When a sheet of InGaSe2 (space group P63mc) (1 layer) is calculated with HSE06@PBE (remark: doubtful), the VBM depth below vacuum is 6.31 eV.

We ran PBE0 on oxygen-site fluorine (F_O) (next to 4 Mg and 2 Zn) in Mg5ZnO6 (space group #12) (1 in 12) and found that its calculated largest gap near E_F is 4.185 eV and its calculated energy gap between occupied and unoccupied states is 0.000 eV.

We ran r2SCAN meta-GGA on Fe2Co3Ni3 (space group #47) and found that its calculated energy gap is 0.00 eV.

We ran HSE06@PBE on B1 RbF(001) (14.4 Å film) and found that its EA is 0.68 eV.

We ran SCAN on a 2D sheet of BN (space group #187) (5 layers) and found that its VBM depth below vacuum is 6.02 eV.

We ran DFT (PBEsol) on the (0001) surface of ilmenite NiTiO3 (space group R-3) (4.5 Å film) (remark: not the ground state) and found that its γ_surf is 1.95 J/m².

When a (110)-oriented surface of diamond (C) (3.8 Å film, hydrogen-capped) is calculated with DFT (PBE), the VBM depth below vacuum is 3.86 eV.

Measurements on the (110) surface of CdTe (F-43m) find an ionisation energy of 5.78 eV ((110) face). When zinc-blende CdTe(110) (space group #216) (14.0 Å film) is calculated with PBE0@PBE, the VBM depth below vacuum is 6.11 eV.

When the (100) surface of Co2AgCu4 (space group C2/m) (10.5 Å film) is calculated with DFT (PBE), the D(E) averaged from about 0.2 eV below to about 0.2 eV above E_F is 0.755 states/eV per atom, the spin polarization ratio near the Fermi energy is -57.27 % and the maximum site-projected spin moment is 1.784 Bohr magnetons.

We ran rSCAN on NbMo2WSe8 (space group #25) (remark: doubtful: it includes the strain energy of another functional's geometry) and found that its ΔH_f is -0.78 eV/atom.

We ran LAK on Sc6TiAlN8 (space group #225) and found that its D(E) averaged from about 0.4 eV below to about 0.4 eV above E_F is 0.137 states/eV per atom.

When tellurium-site arsenic (As_Te) in Hf3Se4Te2 (space group #164) (1 in 8) is calculated with DFT-LDA (remark: doubtful: it includes the strain energy of another functional's geometry), the substitution energy is 0.76 eV.

We ran DFT-LDA on the (110) surface of TiVGe2Si2 (space group F222) (6.2 Å film) and found that its calculated energy gap is 0.00 eV.

When Na3AsSe4 (space group #114) is calculated with DFT (PBE), the bulk elastic modulus is 19 GPa.

When FePdNi(010) (space group #44) (8.8 Å film) is calculated with DFT (PBEsol), the D(E) averaged from about 0.2 eV below to about 0.2 eV above E_F is 1.069 states/eV per atom, the spin polarization ratio near the Fermi energy is -67.46 % and the maximum site-projected spin moment is 3.042 Bohr magnetons.

When ZrTi2N3(110) (space group #139) (8.8 Å film) is calculated with RPBE, the calculated energy gap is 0.00 eV.